Simulation summary

BLYP gives AlO(OH) (Pmn2<sub>1</sub>, No. 31) a formation energy of -2.3 eV per atom. As measured, Al2O3(H2O) (phase not stated) has a formation enthalpy of -471 kcal/mol (298 K). r2SCAN+rVV10 predicts that Cs3Sb2Br9 (P-3m1) has a formation energy of -1.3 eV per atom. HSEsol gives monoclinic GeP (C2/m, No. 12) a formation energy of 0.0 eV per atom. As measured, it has a formation enthalpy of -21 kJ/mol (298.15 K). HSE gives natisite-type Li<sub>2</sub>TiGeO<sub>5</sub> a formation energy of -2.4 eV per atom. r2SCAN+rVV10, corrected for spin-orbit coupling gives TaCl<sub>4</sub> (C2/m, No. 12) a formation energy of -1.6 eV per atom. Measurements on TaCl4 (C2/m) find a formation enthalpy of -705 kJ/mol (monoclinic, 298 K). SCAN predicts that hexagonal LaBr<sub>3</sub> has a formation energy of -2.3 eV per atom. In experiments on it, the formation enthalpy is -907.3 kJ/mol (powder, 298.15 K, solution calorimetry in HCl). optB86b-vdW predicts that orthorhombic CaCl2 (Pnnm) has a formation energy of -2.6 eV per atom. Experiment gives it a formation enthalpy of -796 kJ/mol (deformed rutile, 298 K). BEEF-vdW predicts that kyawthuite (BiSbO<sub>4</sub>) has a formation energy of -1.3 eV per atom. B3LYP gives CoP<sub>2</sub> (P2<sub>1</sub>/c, No. 14) a formation energy of -0.3 eV per atom. RPBE predicts that cubic LuH<sub>2</sub> has a formation energy of -0.6 eV per atom. In the lab, it shows a formation enthalpy of -49.5 kcal/mol (from dissociation pressures). rev-vdW-DF2 predicts that fluorite-type AuGa<sub>2</sub> has a formation energy of -0.2 eV per atom. BLYP predicts that Y<sub>5</sub>Pb<sub>3</sub> (P6<sub>3</sub>/mcm, No. 193) has a formation energy of -0.6 eV per atom. In the lab, it shows a formation enthalpy of -519 kJ/mol, or -0.672 eV per atom (give or take 0.037, by direct synthesis calorimetry). B3LYP gives antifluorite Li2Te (Fm-3m) a formation energy of -1.3 eV per atom. In experiments on it, the formation enthalpy is -355.64 kJ/mol (298.15 K). rev-vdW-DF2 gives spinel ZnCr<sub>2</sub>O<sub>4</sub> a formation energy of -2.0 eV per atom. In experiments on ZnCr2O4 (Fd-3m), the formation enthalpy is -1550 kJ/mol (298 K, thermochemical tables). SCAN gives Ca<sub>5</sub>(PO<sub>4</sub>)<sub>3</sub>F (P6<sub>3</sub>/m, No. 176) a formation energy of -3.3 eV per atom. Experimentally, Ca5(PO4)3F (P63/m) has a formation enthalpy of -13744 kJ/mol for Ca10(PO4)6F2 (apatite, 298.15 K). vdW-DF-cx gives NaAsS<sub>2</sub> (P2<sub>1</sub>/c, No. 14) a formation energy of -0.6 eV per atom. HSE06+D3 gives LiSrBO<sub>3</sub> (P2<sub>1</sub>/c, No. 14) a formation energy of -2.8 eV per atom. PBE0 predicts that α-GeTe (R3m) has a formation energy of 0.0 eV per atom. When it is measured, the formation enthalpy is -7.8 kcal/mol (298 K). rVV10 gives colquiriite LiCaAlF<sub>6</sub> a formation energy of -3.7 eV per atom. optB86b-vdW gives AgAuTe4 (P2/c) a formation energy of -0.1 eV per atom. BLYP predicts that chalcopyrite ZnSnAs<sub>2</sub> (I-42d, No. 122) has a formation energy of -0.2 eV per atom. When it is measured, the formation enthalpy is -58.6 kJ/mol. optB88-vdW predicts that zircon (ZrSiO<sub>4</sub>) has a formation energy of -3.4 eV per atom. Experiment gives it a formation enthalpy of -2031.5 kJ/mol (zircon, 298 K). SCAN gives YbCl<sub>2</sub> (Pbca, No. 61) a formation energy of -2.6 eV per atom. Measurements on it find a formation enthalpy of -191.1 kcal/mol (298 K). r2SCANh gives defect chalcopyrite ZnGa<sub>2</sub>Se<sub>4</sub> (I-4, No. 82) a formation energy of -0.8 eV per atom.